Benchmark for bridgmanite (MgSiO3) (Pnma)

Volume. Calculations give 8.125 Å³/atom with PET-MAD-S 1.6 (machine-learned potential), 8.12 Å³/atom with r²SCAN+U, 8.379 Å³/atom with DFT-PBE, 7.997 Å³/atom with DFT (LDA), 8.394 Å³/atom with PET-OMat-S (machine-learned potential), 8.188 Å³/atom with DFT-PBEsol, 8.08 Å³/atom with DFT-HSE06, 8.083 Å³/atom with r²SCAN+rVV10, 8.38 Å³/atom with SevenNet-0 (machine-learned potential), 7.951 Å³/atom with r²SCAN0+SOC, 8.267 Å³/atom with MACE-MPA-0+D3(BJ) (machine-learned potential), 8.12 Å³/atom with DFT-r2SCAN, 8.125 Å³/atom with SevenNet-0+D3(BJ) (machine-learned potential) and 8.046 Å³/atom with PBEsol+D3(BJ). Measurements give 8.14 Å³/atom (298 K, diffraction).

Poisson's ratio. Calculations give 0.221 with DFT-PBEsol, 0.22 with DFT-r2SCAN, 0.22 with SG4, 0.284 with rigid-ion Morse (force field) and 0.232 with MACE-MPA-0 (machine-learned potential). Experiment gives 0.224 (300 K, isotropic average from Brillouin data of Yeganeh-Haeri).

Longitudinal speed of sound. Calculations give 10.99 km/s with DFT-r2SCAN, 10.56 km/s with MACE-MPA-0 (machine-learned potential), 10.7 km/s with SG4, 10.7 km/s with DFT-PBEsol and 10.25 km/s with rigid-ion Morse (force field). Measurements give 10.93 km/s (perovskite, isotropic aggregate value), 10.7 km/s (perovskite, 300 K) and 11.04 km/s (perovskite, 298 K, Brillouin scattering).

Mean speed of sound. Calculations give 7.27 km/s with DFT-r2SCAN. Experiment gives 7.272 km/s (300 K, Debye average from Brillouin data of Yeganeh-Haeri).

Lattice thermal conductivity at 300 K. Calculations give 15.65 W/(m K) with Boltzmann equation in r²SCAN and 16 W/(m K) with DFT-r2SCAN. Measurements give 5.1 W/(m K) (thermal conductivity, perovskite, 300 K, dense body).

Transverse speed of sound. Calculations give 6.412 km/s with SG4, 6.407 km/s with DFT-PBEsol, 6.57 km/s with DFT-r2SCAN, 6.239 km/s with MACE-MPA-0 (machine-learned potential) and 5.629 km/s with rigid-ion Morse (force field). Measurements give 6.69 km/s (perovskite, 298 K) and 6.53 km/s (perovskite, 298 K).